Simulation summary

Q: What does DFT-r2SCAN give for Ga2(TeO3)3·3H2O in R3c?
A: The r2SCAN gap without the coupling is 4.40 eV.

Task: estimate the DFT-r2SCAN result for Rb3CsI4 in Cmmm.
Answer: r2SCAN gap without the coupling 4.52 eV

Q: What does DFT-r2SCAN give for RaZn2P2 in I4/mmm?
A: The r2SCAN gap without the coupling is 0.27 eV.

Q: What does DFT-r2SCAN give for tungsten difluoride dioxide in Pmc2_1?
A: The r2SCAN gap without the coupling is 2.86 eV.

Task: estimate the DFT-r2SCAN result for Rb3AsO3S in P2_1/m.
Answer: r2SCAN gap without the coupling 3.91 eV

Task: estimate the DFT-r2SCAN result for UCaBa2O6 in C2/m.
Answer: r2SCAN gap without the coupling 2.44 eV

Q: What does DFT-r2SCAN give for Cu2KH3 in Cmcm?
A: The r2SCAN gap without the coupling is 1.87 eV.

Task: estimate the DFT-r2SCAN result for C14H15NO2S2 in P2_1.
Answer: r2SCAN gap without the coupling 3.62 eV

Q: What does DFT-r2SCAN give for Rb3Fr2IO6 in C2/m?
A: The r2SCAN gap without the coupling is 2.13 eV.

Q: What does DFT-r2SCAN give for Ba3P2Se4O4 in P-1?
A: The r2SCAN gap without the coupling is 1.77 eV.

Q: What does DFT-r2SCAN give for MgPdF6 in P-31c?
A: The r2SCAN gap without the coupling is 2.32 eV.

Q: What does DFT-r2SCAN give for Nb4CuLi3O12 in P1?
A: The r2SCAN gap without the coupling is 1.43 eV.

Task: estimate the DFT-r2SCAN result for In2ZnTeSe3 in P1.
Answer: r2SCAN gap without the coupling 1.28 eV

Task: estimate the DFT-r2SCAN result for MoZrO5 in C2/c.
Answer: r2SCAN gap without the coupling 2.49 eV

Task: estimate the DFT-r2SCAN result for C10H8N14O10 in P-1.
Answer: r2SCAN gap without the coupling 2.54 eV

Q: What does DFT-r2SCAN give for Ca6Se5 in C2/m?
A: The r2SCAN gap without the coupling is 0.53 eV.

Experiment gives K3Ge(OH)S3·H2O (P-1) a band gap of 3.7 eV (triclinic).
Task: estimate the DFT-r2SCAN result for K3Ge(OH)S3·H2O in P-1.
Answer: r2SCAN gap without the coupling 3.63 eV

Task: estimate the DFT-r2SCAN result for NaLi5Cl6 in C2/m.
Answer: r2SCAN gap without the coupling 6.93 eV

Q: What does DFT-r2SCAN give for C13H11N3O2S in P-1?
A: The r2SCAN gap without the coupling is 3.27 eV.

Q: What does DFT-r2SCAN give for CsNaBi in P-1?
A: The r2SCAN gap without the coupling is 0.32 eV.

As measured, HgBr2 (Cmc21) has a band gap of 3.6 eV (diffuse reflectance).
Task: estimate the DFT-r2SCAN result for mercuric bromide in P-3m1.
Answer: r2SCAN gap without the coupling 2.02 eV

In the lab, SnCu2Tl2S4 (Ibam) shows a band gap of 1.4 eV (powder).
Q: What does DFT-r2SCAN give for SnCu2Tl2S4 in Ibam?
A: The r2SCAN gap without the coupling is 0.43 eV.

Q: What does DFT-r2SCAN give for Rh3PdK3O8 in R-3m?
A: The r2SCAN gap without the coupling is 0.80 eV.

Task: estimate the DFT-r2SCAN result for NbTaNa2Se4 in P-6m2.
Answer: r2SCAN gap without the coupling 0.66 eV